Calculated properties

body-centered cubic Ru by GGA-PBEsol => volume 13.7 Å³/atom [expt.: Ru (P63/mmc): volume 13.55 Å³/atom (diffraction)]